Crystal  Symmetry  System  Theory  Remark  Result  measured
SnCr2SiSe6  -  sheet  r²SCAN+rVV10  -  maximum local spin moment 2.970 μB  -
Pt2Ni5  No. 166  -  EAM (force field)  -  elastic constant C44 57.88 GPa; Hill-averaged Poisson ratio 0.347  -
Mo2S3Se  No. 8  2D sheet, thickness 1 layer  r²SCAN+D3(BJ)  doubtful  ionization energy 5.76 eV  -
β-PtI2(010)  -  12.8 Å slab  hybrid DFT (HSE06)  -  calculated direct band gap 1.176 eV  -
Al4As3Sb  No. 25  -  DFT-PBE  -  formation energy per atom -0.39 eV/atom  -
magnesite (MgCO3)  -  N_O, 1/18 substitution  DFT-PBEsol  -  unit cell dimension a 4.658 Å; lattice parameter c 14.97 Å; average distance from the dopant atom to the nearest neighboring atom 1.312 Å; change in average atomic volume 0.923 %  -
GaAlSb2(100)  No. 115  6.5 Å slab  PET-OMAD-S+D3(BJ) (machine-learned potential)  -  γ_surf 0.82 J m-2  -
Na4MnNiCl8  No. 10  -  DFT-PBE  -  volume per atom 22.5 Å³/atom  -
W2MoGeSi5  No. 107  neutral Mo_Si (site 3 of 5), 36-atom simulation cell  DFT-PBEsol  -  average displacement of first-nearest-neighbor atoms away from the defect site 0.030 Å; largest displacement magnitude among host-lattice atoms 0.046 Å  -
InGa2Al2As5  Imm2  (010) surface, 6.1 Å film  TPSS  doubtful: it includes the strain energy of another functional's geometry  γ_surf 0.63 J m-2  -
Ti4C3N  No. 166  S_N, 1/4 substitution  DFT-PBE  -  substitution energy 2.06 eV  -
Pb4Se3S  No. 221  -  DFT-PBE  doubtful: the cell and its end members may not have kept one structure  mixing energy relative to PbS and PbSe in the Fm-3m structure 9.261 meV per atom  -
beta-CoGa  -  -  MS2  -  average DOS within approximately ±0.2 eV of the Fermi level 0.515 states/eV per atom; avg. Fermi velocity v_F 2.341 10⁵ m/s  -
KInTe2  No. 140  -  DFT-PBEsol  -  ρ_calc 5.097 g/cm3; average nearest-neighbor distance 3.028 Å; unit cell dimension a 8.561 Å; lattice parameter c 7.274 Å; average distance between In and its 4 nearest neighbours 2.826 Å  a = 8.598, c = 7.312 Å (296 K, diffraction)
TiTaAl4(010)  No. 38  3.9 Å slab  DFT (LDA)  -  work function φ 4.39 eV  -
YInScAlN4  No. 8  -  DFT-PBE  -  Hill shear modulus 44.30 GPa; Hill Young's modulus E_H 119.4 GPa; highest zone-center phonon frequency of the computed cell 633.2 cm⁻¹; Hill-averaged Poisson ratio 0.348; longitudinal wave velocity of the polycrystalline aggregate 6.381 km s⁻¹; polycrystalline transverse sound velocity 3.082 km s⁻¹  -
NaLiTaNbS6  No. 146  -  PET-OMat-S (machine-learned potential)  -  highest zone-center phonon frequency of the computed cell 445.2 cm⁻¹  -
SnGe  No. 166  -  DFT-PBEsol  -  average DOS within approximately ±0.2 eV of the Fermi level 0.179 states/eV per atom; avg. Fermi velocity v_F 5.389 10⁵ m/s  -
C54 TiGe2(100)  -  6.2 Å slab  DFT-PBEsol  -  γ_surf 1.83 J m-2  -
HfZrV2Te8  No. 10  -  DFT (LDA)  doubtful: it includes the strain energy of another functional's geometry  formation energy per atom -0.54 eV/atom  -
LiSb  No. 123  neutral Sb_Li, 32-atom simulation cell  TPSS  doubtful  average DOS within approximately ±0.4 eV of the Fermi level 0.317 states/eV per atom  -
Rb12IClBr10  No. 12  -  PET-MAD-S 1.6 (machine-learned potential)  -  bulk modulus B_0 16 GPa  -
TiVMnFe(110)  No. 99  4.1 Å slab  DFT-PBEsol  doubtful  average nearest-neighbor distance 2.286 Å; z_max − z_min of the slab's atomic positions 2.183 Å; separation of the closest pair of atoms 2.239 Å  -
InSe  No. 160  2D sheet, layer count 2  HSE06@PBE  -  calculated band gap 1.68 eV  InSe (rhombohedral gamma, R3m): band gap = 1.34 eV (few layers, 12 nm, photoluminescence)